Calculated properties

With r²SCAN+D3(BJ), we obtain for Nb5Ag (Cmmm) (uniaxial strain ∥ [100]: +1.5%) a volume of 17.6 Å³/atom.

With DFT-PBEsol, we obtain for V (Fd-3m) a volume of 13.3 Å³/atom. Experimentally, V (Im-3m) has a volume of 13.85 Å³/atom (diffraction).